DFT results

1. ZnO, (10-10) film, about 11 Å thick, with Ni for the outermost Zn: GGA-PBE highest spin magnetic moment among all atomic sites 1.490 μB
2. Ti₃InO₆ (R3): GGA-PBE (remark: doubtful) highest spin magnetic moment among all atomic sites 0.694 μB
3. NaLi₃H₈N₄ (I4̄), neutral H vacancy (V_{H}) (site 2 of 2), cell size N_atoms = 32: GGA-PBEsol (remark: doubtful) highest spin magnetic moment among all atomic sites 0.233 μB
4. CsRbNi2Cl6 (P-6m2): DFT-LDA highest spin magnetic moment among all atomic sites 1.382 μB
5. GaScN₂ (P4̄m2), neutral N vacancy (V_{N}), cell size N_atoms = 32: r2SCAN meta-GGA highest spin magnetic moment among all atomic sites 0.060 μB
6. rhombohedral CrBr₃: HSE06 hybrid DFT highest spin magnetic moment among all atomic sites 2.958 μB [measured: ordered moment = 2.83 μB (rhombohedral BiI3 type, for Cr, polarized neutron diffraction)]
7. AlAs, neutral Al antisite on the As site (Al_{As}), cell size N_atoms = 54: GGA-PBE highest spin magnetic moment among all atomic sites 0.190 μB
8. TiSiN₂O (P1), neutral Ti vacancy (V_{Ti}), cell size N_atoms = 30: DFT-LDA (remark: doubtful) highest spin magnetic moment among all atomic sites 0.533 μB
9. MnTe2, (001) film, about 8 Å thick, with Ti for the outermost Mn: DFT-LDA highest spin magnetic moment among all atomic sites 3.500 μB
10. ScB₇N₈ (Cm), neutral N vacancy (V_{N}) (site 4 of 8), cell size N_atoms = 48: rev-vdW-DF2 highest spin magnetic moment among all atomic sites 0.384 μB
11. CdCl2-type CoCl₂: DFT-LDA highest spin magnetic moment among all atomic sites 2.463 μB [measured: ordered moment = 3.1 μB (rhombohedral, for Co, neutron diffraction)]
12. CaV₂O₆ (C2/m), neutral O vacancy (Vac_{O}) (site 3 of 3), cell size N_atoms = 27: GGA-PBE (remark: doubtful) highest spin magnetic moment among all atomic sites 0.998 μB
13. hexagonal GdCl₃: DFT-LDA highest spin magnetic moment among all atomic sites 7.077 μB
14. HfSnSiGeO₈ (Imm2), Bi replacing Sn (Bi_{Sn}), 1 out of 4: GGA-PBE highest spin magnetic moment among all atomic sites 0.208 μB
15. Mn₂Co₄TlGa (R3̄m): r2SCAN meta-GGA highest spin magnetic moment among all atomic sites 3.246 μB
16. CoPtB (Fmmm): GGA-PBE highest spin magnetic moment among all atomic sites 1.139 μB
17. orthorhombic perovskite SrRuO₃: r2SCAN meta-GGA (remark: doubtful: differences from other cells or methods may come from unequal k-meshes, smearings or other settings) highest spin magnetic moment among all atomic sites 1.145 μB [measured: ordered moment = 1.4 μB (for Ru, neutron powder diffraction)]
18. CrTiN₂ (P4/mmm): GGA-PBE highest spin magnetic moment among all atomic sites 2.402 μB
19. Sc₉Al₆CN₁₄ (C2/m): GGA-PBEsol (remark: doubtful: the moment doesn't fit the electron count, so bands are partly filled on this k-mesh) highest spin magnetic moment among all atomic sites 0.140 μB
20. Cr₂SbBr₂I (Pmm2), freestanding sheet, 2 monolayers: HSE03 highest spin magnetic moment among all atomic sites 3.677 μB
21. MnHfO₃ (R3c): WC highest spin magnetic moment among all atomic sites 4.261 μB
22. CrAlO2Cl2 (Pmm2): HSE06 hybrid DFT highest spin magnetic moment among all atomic sites 2.470 μB
23. Li₂VAlO₄ (P2/m): PBE+U highest spin magnetic moment among all atomic sites 1.831 μB
24. M'-type YTaO₄, Cl replacing O (Cl_{O}) (4-fold site), 1 out of 16: GGA-PBE (remark: doubtful) highest spin magnetic moment among all atomic sites 0.188 μB